crystal & symmetry & method & volume [Å³ per atom] & measured \\
\hline
Ca4Al6O13 & I-43m & rigid-ion Morse (force field) & 15 & volume 15.12 Å³/atom (diffraction) \\